According to GGA-PBEsol, GaB3P4 [Cm] (remark: doubtful: the gap is so narrow that the bands may be inverted) has a hole mass (harmonic mean over directions) of 0.271 m_e.

According to r2SCAN meta-GGA, rhombohedral HfNiO₃ [No. 148] (remark: doubtful: it includes the strain energy of another functional's geometry) has an energy of formation of -2.6 eV/atom.

According to rev-vdW-DF2, TiW2NbSi4 [Pmm2] (+1% uniaxial strain along [010]) has a volume of 15 Å³/atom.

At the DFT-LDA level, trigonal ordered AlSe₀.₂₅S₀.₇₅ [No. 156] shows a volume of 22 Å³/atom.

According to GGA-PBE, cubic La₃Pb [No. 221] has a calculated band gap of 0.0 eV.

According to GGA-PBE, ScIn2GaN4 [P3m1] (+2.4% biaxial strain in the (0001) plane, other dimensions held) has a mean electron mass of 0.12 m_e.

At the r2SCAN meta-GGA level, Heusler Co₂FeGe (remark: doubtful) shows a density of states within about 0.2 eV of the Fermi level of 0.153 states/eV per atom and a spin polarisation near the Fermi level of 96.96 %.

At the PET-OMAD-S (machine-learned potential) level, hexagonal NTa [No. 187] (same cell size and shape as WN) shows a shear modulus (Hill average) of 239.8 GPa, a Young's modulus (Hill average) of 598.7 GPa, an elastic constant C11 of 714.5 GPa, an elastic constant C12 of 264.2 GPa, an elastic constant C13 of 195.8 GPa and an elastic constant C33 of 832.8 GPa. Experiment gives unstrained NTa (ε, P-62m) a Young's modulus of 575.65 GPa (293 K).

At the GGA-PBEsol level, monoclinic ordered Ga₀.₇₅Al₀.₂₅N [No. 6] shows a lattice constant a of 5.143 Å, a lattice constant b of 3.165 Å, a lattice constant c of 5.479 Å, a density of 5.440 g/cm³, a mean distance to the nearest neighbour of 1.919 Å and a β of the conventional cell of 90.04 °.

At the PBE0 level, orthorhombic GeSc₂Te₄ [No. 67] shows a calculated band gap of 1.1 eV.

According to rVV10, MoReTe4 [P-6m2] (at 3 GPa) has a spin polarisation near the Fermi level of 29.89 % and a largest spin moment on one atom of 0.452 μB.

According to WC, zinc blende CdTe (uniaxially strained by -4.5% along [111]) (remark: without LO-TO splitting) has a top optical phonon of 147 cm-1. As measured, unstrained CdTe (F-43m) has a highest zone-centre phonon of 141 cm⁻¹ (Raman scattering).